{"compound": "double perovskite Ba2ErSbO6", "method": "DFT-r2SCAN", "atomic volume [Å^3/atom]": 14.8, "measured": "volume 14.80 Å³/atom (diffraction)"}